Computed values

Within GGA-PBEsol, B2 MgAg is found to have a room-temperature resistivity of 3.8 μΩ-cm. Experimentally, it has a resistivity of 4.873 μΩ cm. Within vdW-DF, fergusonite lanthanum orthoniobate (remark: doubtful: it includes the strain energy of another functional's geometry) is found to have a formation energy from the elements of -3.39 eV per atom. Within GGA-PBEsol, wurtzite magnesium selenide [#186] is found to have a mass density of 3.279 g/cc, a mean distance to the closest neighbouring atom of 2.569 angstrom, a lattice constant a of 4.220 angstrom, a lattice parameter c of 6.783 angstrom and an average distance from the Mg site to its 4 nearest neighbors of 2.571 angstrom. Measurements on MgSe (P63mc) find a = 4.145, c = 6.723 Å (hexagonal). Measurements on MgSe (phase not stated) find a density of 4.21 g/cm³. AlB2-type VB2 [P6/mmm] was studied in r2SCAN meta-GGA, where its bulk elastic modulus equals 296 GPa. Measurements on VB2 (P6/mmm) find a bulk modulus of 262 GPa (high-pressure X-ray diffraction). ZnO (zinc(II) oxide) ((0001) plane strained biaxially by -2.25%, remaining dimensions unchanged) was studied in GGA-PBE, where its calculated minimum vertical band gap equals 0.840 eV. When unstrained ZnO (wurtzite, P63mc) is measured, the band gap is 3.2 eV. Within PET-MAD-S 1.6 (machine-learned potential), CsCl-type ZrRu ((001)-plane biaxial strain: -1.5%) is found to have a V/N of 17.1 Å³/atom. In experiments on unstrained ZrRu (Pm-3m), the volume is 17.21 Å³/atom (diffraction). tetragonal NaS$_{4}$I [#141] was studied in r2SCAN meta-GGA, where its V/N equals 29.4 Å³/atom. rocksalt scandium monosulphide [#225] (5 GPa) was studied in PET-OMAD-S (machine-learned potential), where its bulk elastic modulus equals 126 GPa. Within GGA-PBEsol, Ru2GeSi [Fm-3m] is found to have a formation energy from the elements of -0.49 eV per atom. tetragonal SrAg$_{2}$Si$_{2}$ (strontium silver silicide) [#139] was studied in GGA-PBEsol, where its bulk elastic modulus equals 84 GPa. MgO (magnesia) ((001)-plane biaxial strain: -2.4%) was studied in HSE06@PBE, where its calculated VBM–CBM gap equals 6.74 eV. Measurements on unstrained MgO (Fm-3m) find a band gap of 7.6 eV. cubic NaSbF$_{6}$ (sodium hexafluoroantimonate(V)) [#225] (3 GPa) was studied in r2SCAN meta-GGA, where its lattice constant a equals 8.058 angstrom, its mass density equals 3.285 g/cc, its mean distance to the closest neighbouring atom equals 1.915 angstrom, its shortest F–neighbor distance in the first coordination shell equals 1.882 angstrom and its longest F–X distance (X = first-shell neighbor) equals 1.882 angstrom. As measured, NaSbF6 (Fm-3m) at ambient pressure has a = 8.203 Å.